Calculated properties

rhombohedral RbYS2 (space group R-3m) (ε_biax = +1.6% in the (0001) plane, all other strains zero) was studied in HSE06@PBE, where its calculated energy gap equals 3.44 eV. Measurements on RbYS2 (R-3m) find an optical gap of 4.04 eV (at room temperature, from photoluminescence excitation spectra, on an Eu-doped single crystal).